Q: What does DFT-LDA give for a sheet of alpha-SnO (P4/nmm) (3 layers)?
A: The theoretical band-gap energy is 0.54 eV.
Measurements on SnO (P4/nmm) find an optical gap of 4.2 eV (nanostructure, 1 layer, electron energy-loss onset).